1. MgTa2O6 (magnesium tantalate) in P4_2/mnm, +0.8% uniaxial strain along [110]: DFT-PBEsol calculated min. direct gap 2.953 eV; vs experiment: MgTa2O6 (P42/mnm): optical gap 4.28 eV (at an unstated temperature, from the absorption edge in transmission, on a single crystal)
2. Al2NP in Pmn2_1, -1.5% biaxial strain in the (001) plane: vdW-DF2 calculated min. direct gap 0.653 eV
3. TaRuAs in F-43m, on the lattice of VRuAs: hybrid DFT (HSE06) calculated min. direct gap 2.614 eV
4. BaCaMgTe3 in Cmcm: optB88-vdW calculated min. direct gap 1.691 eV
5. GaAlAsSb in Pmm2, -1.5% biaxial strain in the (001) plane, other dimensions held: DFT-PBEsol (remark: doubtful: the gap is so narrow that the bands may be crossed or inverted) calculated min. direct gap 0.327 eV
6. BTaO4 in I41/amd: DD-RSH-CAM calculated min. direct gap 6.368 eV
7. LuCuO2 in P6_3/mmc: DFT-PBEsol calculated min. direct gap 2.451 eV
8. ScHOSe in P2_1/m: hybrid DFT (HSE06) calculated min. direct gap 2.936 eV
9. Cs2AuBr in Fm-3m: DFT-PBEsol calculated min. direct gap 3.067 eV
10. CsRb2BiF6 in R3: GAM calculated min. direct gap 4.835 eV
11. 4H-germanium in P6_3/mmc, -1.6% uniaxial strain along [11-20]: r²SCAN0 calculated min. direct gap 1.396 eV
12. Lu2BiSbO6 in R3: AK13 calculated min. direct gap 4.502 eV
13. AgAlO2 (silver aluminate) in P6_3/mmc, +2% biaxial strain in the (0001) plane: hybrid DFT (HSE06) calculated min. direct gap 4.203 eV
14. ZrSe2 in R-3m: DSH calculated min. direct gap 1.954 eV; vs experiment: ZrSe2 (P-3m1): smallest direct gap 1.61 eV
15. ScZn3InO6 in R3m: DFT (LDA) calculated min. direct gap 1.342 eV
16. Zn2GeSiN4 in I-4: DFT (r2SCAN) calculated min. direct gap 3.030 eV
17. MgZnO2 in R3m, -1.5% biaxial strain in the (0001) plane: M06-HF calculated min. direct gap 11.02 eV; vs experiment: MgZnO2 (alloy, P63mc): band gap 4.5 eV (film)
18. Ca3SnSe4 in P4/mmm, -1.6% biaxial strain in the (001) plane: hybrid DFT (HSE06) calculated min. direct gap 0.582 eV, ΔE vs. the undeformed cell 5.900 meV atom⁻¹, mean in-plane stress (negative in compression) -2.317 GPa
19. NaAgZnSnS4 in I-4: DD-r²SCANH+SOC calculated min. direct gap 2.499 eV
20. Ge2BiSbSe5 in Cm: mBJ calculated min. direct gap 0.383 eV
21. GaN (gallium nitride) in P6_3/mmc: hybrid DFT (HSE06) calculated min. direct gap 3.042 eV; vs experiment: GaN (2H, P63mc): band gap 3.44 eV (direct)
22. NaK2F3 in I4/mmm: DFT (LDA) calculated min. direct gap 6.054 eV
23. Na2Sc2SeTe3 in C2, on the lattice of Na2Ga2SeTe3: hybrid DFT (HSE06) calculated min. direct gap 2.885 eV
24. MgCu2SiSe4 in Pmn2_1, +2.4% uniaxial strain along [010]: DFT (r2SCAN) calculated min. direct gap 1.286 eV
25. HgSnCl6 in R-3: B1WC calculated min. direct gap 2.727 eV
26. K2NiF4-type rubidium tetrafluorozincate: hybrid DFT (HSE06) calculated min. direct gap 7.799 eV
27. Zn2STe in P3m1, +2% uniaxial strain along [11-20]: GW (G0W0 from HSE06) calculated min. direct gap 1.691 eV
28. KAuP2 in Cm: hybrid DFT (HSE06) calculated min. direct gap 1.724 eV
29. In3GaAlP5 in R3m: DFT (LDA) calculated min. direct gap 0.630 eV
30. Ag2InGaSeTe3 in P1, at 2 GPa: hybrid DFT (HSE06) calculated min. direct gap 1.199 eV
31. GaAl3BAs5 in R3m: RS-DDH calculated min. direct gap 0.760 eV
32. AgCaAsO4 in I-4: DFT (r2SCAN) calculated min. direct gap 2.475 eV